First-principles data

According to DFT (r2SCAN), CaScAg6 (space group C2/m) has a hyperbolic bandwidth of 0.00 eV and a mean interband ε″ (800–2500 nm) of 37.
According to DFT (r2SCAN), rhombohedral Ca4Pd2AgAu intermetallic (space group R-3m) has a stiffness matrix element C11 of 82.1 GPa, a stiffness matrix element C12 of 38.5 GPa, a stiffness matrix element C13 of 36.7 GPa, a stiffness matrix element C33 of 85.4 GPa, a stiffness matrix element C44 of 21.4 GPa and a stiffness matrix element C14 of -1.4 GPa.
According to r2SCAN+rVV10, MgMn3Te4 (space group P-4m2) has a Mg-site Vzz of -0.197 ×10²¹ V/m², an EFG asymmetry parameter η at the Mg site of 0.00, a Mg quadrupolar coupling constant CQ (absolute value) of 0.950 MHz and a highest Mg NQR frequency of 0.285 MHz.
According to r2SCAN+rVV10 shifted to the HSE06 gap, monoclinic Cs2US2Cl4 (space group C2/m) has a zero-frequency electronic refractive index of 1.96, an electronic part of the relative permittivity (εel) of 3.83, a n at 589 nm of 2.04, a zero-frequency electronic birefringence Δn(0) of 0.297, a birefringence value (Δn) at λ = 589 nm of 0.351 and an Abbe no. of 12.
At the DFT (r2SCAN) level, orthorhombic Co2NiZn8 intermetallic (space group Immm) shows a DOS(EF) of 0.26 per eV per atom.
According to r2SCAN+U, orthorhombic manganese tellurite (space group Pnma) has a stiffness matrix element C44 of 66.3 GPa, a stiffness matrix element C55 of 38.0 GPa and a stiffness matrix element C66 of 45.3 GPa.
At the DFT (r2SCAN) level, Ti3Rh5 (space group Pbam) shows a bulk modulus of 225 GPa.
At the DFT (r2SCAN) level, tetragonal Ti3RuRh2 intermetallic (space group P4/mmm) shows a number of 3d electrons per titanium atom in filled states of 2.7, a Ti 3d-band center vs. EF (occupied states) of -2.97 eV, a number of 4d electrons per ruthenium atom in filled states of 7.4, a Ru 4d-band center vs. EF (occupied states) of -3.37 eV, a number of 4d electrons per rhodium atom in filled states of 8.3 and a Rh 4d-band center vs. EF (occupied states) of -3.71 eV.
According to r2SCAN+SOC, Co2TiSi (space group Fm-3m) has a μ₀M_spin of 0.50 T. Measurements on it find a saturation moment per atom of 0.49 μB (L2_1 Heusler, 5 K, SQUID magnetometry).
According to hybrid DFT (HSE06), triclinic C8H8HoNO9 (space group P-1) (remark: 4f levels left out) has a calculated energy gap of 3.83 eV.
According to DFT (r2SCAN), monoclinic Ca3Ga2Sn4 intermetallic (space group C2/m) has an interband ε2 at 0.5 eV of 35, an interband ε2 at 0.75 eV of 18, an interband ε2 at 1 eV of 17, an interband ε2 at 1.25 eV of 13, an interband ε2 at 1.5 eV of 15 and an interband ε2 at 2 eV of 20.
At the DFT (r2SCAN) level, cubic RhPdCuZn intermetallic (space group F-43m) shows a bare Drude plasma energy of 5.10 eV, a −ε′/ε″ (633 nm) of 0.23, a solar absorptance αs (opaque) of 38 %, a T_vis of a 10 nm film of 24 % and a mean interband ε″ (800–2500 nm) of 32.
According to DFT (r2SCAN), monoclinic CaAu3AlSn intermetallic (space group C2/c) has a ΔHf of -0.47 eV/atom.
According to r2SCAN shifted to the HSE06 gap, monoclinic rubidium scandium sulfide RbSc5S8 (space group C2/m) has a zero-frequency electronic refractive index of 2.44, an electronic part of the relative permittivity (εel) of 5.97, a n at 589 nm of 2.63, a zero-frequency electronic birefringence Δn(0) of 0.116, a birefringence value (Δn) at λ = 589 nm of 0.158 and a direct optical absorption onset E_onset at 1 μm⁻¹ of 3.06 eV.
At the DFT (r2SCAN) level, tetragonal palladium gallium arsenide Pd7GaAs2 (space group I4/mmm) shows a ΔHf of -0.44 eV/atom.
According to DFT (r2SCAN), tetragonal strontium technetium oxide Sr2TcO4 (space group I4/mmm) has a Sr-site Vzz of -4.23 ×10²¹ V/m², an EFG asymmetry parameter η at the Sr site of 0.01, a Sr quadrupolar coupling constant CQ (absolute value) of 31.2 MHz, a highest Sr NQR frequency of 5.19 MHz, a Tc-site Vzz of 0.31 ×10²¹ V/m² and an EFG asymmetry parameter η at the Tc site of 0.13.